Lu3Ga5O12 garnet: calculated and measured properties

Band gap
- calculated, HSE06: 5.21 eV
- calculated, r2SCAN+rVV10: 4.05 eV
- calculated, G0W0 with spin-orbit coupling: 5.86 eV
- calculated, r2SCAN: 4.05 eV
- experiment: 5.53 eV (optical gap, 295 K, absorption onset)